Crystal; Space group; Case; Method; Volume [Å³ per atom]; experiment
sulfur; #152; -; PET-OMat-S (machine-learned potential); 34.5; S (Fddd): volume 25.76 Å³/atom (298 K, diffraction)
ScInN2; Pmn21; -; r²SCAN; 15.0; -
Sr2HfSnO6; #225; under an applied pressure of 6 GPa; DFT-LDA; 12.9; -
Sr2CoTeO6; I4/m; -; GGA-PBE; 13.2; -
Co6Cu; #166; -; CHGNet 0.3.0 (machine-learned potential); 11.0; -
β-LaSc3B4O12; -; -; GGA-PBEsol; 11.1; LaSc3B4O12 (Cc): volume 11.10 Å³/atom (diffraction)
CuAlC2O6; #148; +0.75% (0001) biaxial strain; MACE-MPA-0 (machine-learned potential); 9.8; -
VSiC2; #156; -; PET-MAD-S 1.6 (machine-learned potential); 10.9; -
w-boron nitride; #186; +1% [0001] uniaxial strain; GGA-PBEsol; 5.9; unstrained BN (F-43m): volume 5.91 Å³/atom (diffraction)
Cs2AuSbCl6; #123; -; GGA-PBEsol; 30.2; -
Ni3Cu3InBi; #6; +1% (001) biaxial strain; DFT-LDA; 13.5; -
HgAs2O6; #162; -; PET-OMat-S (machine-learned potential); 12.1; volume 11.28 Å³/atom (293 K, diffraction)